First-principles data

Task: estimate the r2SCAN result for triclinic Ga3W(NO2)4(NO3)16 in P1 (remark: the magnetic order is undecided).
Answer: maximum magnetic moment on an individual atom 0.96 μ_B, volume magnetization μ0M 0.01 T and E(lowest non-FM order) − E(FM) 0.0 meV per magnetic atom

Task: estimate the r2SCAN result for NbCoRu in Imma.
Answer: maximum magnetic moment on an individual atom 1.70 μ_B, volume magnetization μ0M 0.50 T, unsigned degree of spin polarisation at EF 11 % and E(lowest non-FM order) − E(FM) 34 meV per magnetic atom

Q: What does r2SCAN+U give for Mg2CoTa2O8 in C2/c?
A: The maximum magnetic moment on an individual atom is 2.50 μ_B, the volume magnetization μ0M is 0.00 T and the E(lowest non-FM order) − E(FM) is -3 meV per magnetic atom.

Task: estimate the r2SCAN+U+rVV10 result for triclinic chromium titanium oxide CrTi2O5 in P-1.
Answer: maximum magnetic moment on an individual atom 2.43 μ_B and volume magnetization μ0M 0.00 T

Q: What does r2SCAN+U give for orthorhombic barium praseodymium nickel oxide BaPr2NiO5 in Immm (remark: 4f moments left out)?
A: The maximum magnetic moment on an individual atom is 1.62 μ_B, the volume magnetization μ0M is 0.00 T and the E(lowest non-FM order) − E(FM) is -50 meV per magnetic atom.

Q: What does r2SCAN+U give for MgFe2Ti2Sn(PO4)6 in R3?
A: The maximum magnetic moment on an individual atom is 4.04 μ_B, the volume magnetization μ0M is 0.00 T and the E(lowest non-FM order) − E(FM) is -18 meV per magnetic atom.

Task: estimate the r2SCAN+rVV10 result for beta-pyrochlore CsOs2O6.
Answer: maximum magnetic moment on an individual atom 0.64 μ_B, volume magnetization μ0M 0.00 T, unsigned degree of spin polarisation at EF 0.00 % and E(lowest non-FM order) − E(FM) -52 meV per magnetic atom

Q: What does r2SCAN give for tetragonal uranium nickel antimonide U2NiSb4 in P-4m2?
A: The maximum magnetic moment on an individual atom is 2.38 μ_B, the volume magnetization μ0M is 0.00 T, the unsigned degree of spin polarisation at EF is 0.00 % and the E(lowest non-FM order) − E(FM) is -63 meV per magnetic atom.

Q: What does r2SCAN give for Gd5Y3O12 in C2/c (remark: the magnetic order is undecided)?
A: The maximum magnetic moment on an individual atom is 6.85 μ_B, the volume magnetization μ0M is 0.00 T and the E(lowest non-FM order) − E(FM) is -4 meV per magnetic atom.

Q: What does r2SCAN give for Na3GdI2Br4 in C2 (remark: the magnetic order is undecided)?
A: The maximum magnetic moment on an individual atom is 6.98 μ_B, the volume magnetization μ0M is 0.24 T and the E(lowest non-FM order) − E(FM) is 0.0 meV per magnetic atom.

Q: What does HSE06+D3 give for rhombohedral WTe7S16 in R-3m?
A: The maximum magnetic moment on an individual atom is 0.13 μ_B and the volume magnetization μ0M is 0.01 T.

Task: estimate the r2SCAN result for tetragonal magnesium nickel oxide MgNi2O4 in I4_1/amd.
Answer: maximum magnetic moment on an individual atom 0.85 μ_B, volume magnetization μ0M 0.34 T, unsigned degree of spin polarisation at EF 100 % and E(lowest non-FM order) − E(FM) 5 meV per magnetic atom

Q: What does r2SCAN+rVV10 give for YCoSn in Pnma?
A: The maximum magnetic moment on an individual atom is 1.61 μ_B, the volume magnetization μ0M is 0.00 T, the unsigned degree of spin polarisation at EF is 0.00 % and the E(lowest non-FM order) − E(FM) is -59 meV per magnetic atom.

Q: What does r2SCAN+rVV10 give for monoclinic CrGa15Si8Te8 in C2?
A: The maximum magnetic moment on an individual atom is 3.15 μ_B, the volume magnetization μ0M is 0.00 T and the E(lowest non-FM order) − E(FM) is -3 meV per magnetic atom.

Q: What does r2SCAN give for rhombohedral EuY intermetallic in R3m?
A: The maximum magnetic moment on an individual atom is 7.36 μ_B, the volume magnetization μ0M is 0.00 T, the unsigned degree of spin polarisation at EF is 0.00 % and the E(lowest non-FM order) − E(FM) is -5 meV per magnetic atom.

Task: estimate the r2SCAN result for rhombohedral La3Ir2 intermetallic in R-3 (remark: the magnetic order is undecided).
Answer: maximum magnetic moment on an individual atom 0.02 μ_B and volume magnetization μ0M 0.01 T

Q: What does r2SCAN+rVV10 give for orthorhombic strontium manganese oxide Sr2Mn2O5 in Pbam?
A: The maximum magnetic moment on an individual atom is 3.04 μ_B, the volume magnetization μ0M is 0.00 T and the E(lowest non-FM order) − E(FM) is -92 meV per magnetic atom.
Experimentally, it has an ordered moment of 3.44 μB (for Mn, at 20 K, by neutron diffraction, on a powder).

Q: What does r2SCAN give for CeCo9Si4 in I4/mcm (remark: the magnetic order is undecided)?
A: The maximum magnetic moment on an individual atom is 1.71 μ_B, the volume magnetization μ0M is 0.75 T, the unsigned degree of spin polarisation at EF is 52 % and the E(lowest non-FM order) − E(FM) is 2 meV per magnetic atom.

Q: What does r2SCAN+rVV10 give for monoclinic iron indium sulfide Fe2In2S5 in P2/c (remark: the magnetic order is undecided)?
A: The maximum magnetic moment on an individual atom is 3.41 μ_B and the volume magnetization μ0M is 0.00 T.

Task: estimate the r2SCAN result for triclinic barium gold molybdenum oxide Ba24AuMo7O48 in P-1.
Answer: maximum magnetic moment on an individual atom 0.12 μ_B and volume magnetization μ0M 0.01 T

Task: estimate the r2SCAN+U result for Li4NiFe3(PO4)4 in Pm.
Answer: maximum magnetic moment on an individual atom 3.45 μ_B, volume magnetization μ0M 0.08 T and E(lowest non-FM order) − E(FM) -12 meV per magnetic atom

Task: estimate the r2SCAN result for NpNiIr in Imma (remark: the magnetic order is undecided).
Answer: maximum magnetic moment on an individual atom 3.54 μ_B, volume magnetization μ0M 0.83 T and unsigned degree of spin polarisation at EF 32 %

Q: What does r2SCAN give for rhombohedral CoCu3 intermetallic in R-3m (remark: the magnetic order is undecided)?
A: The maximum magnetic moment on an individual atom is 1.95 μ_B, the volume magnetization μ0M is 0.00 T, the unsigned degree of spin polarisation at EF is 0.00 % and the E(lowest non-FM order) − E(FM) is -2 meV per magnetic atom.

Task: estimate the r2SCAN+rVV10 result for trigonal nickel chromium telluride Ni2CrTe3 in P3m1 (remark: the magnetic order is undecided).
Answer: maximum magnetic moment on an individual atom 3.23 μ_B, volume magnetization μ0M 0.00 T, unsigned degree of spin polarisation at EF 0.00 % and E(lowest non-FM order) − E(FM) -2 meV per magnetic atom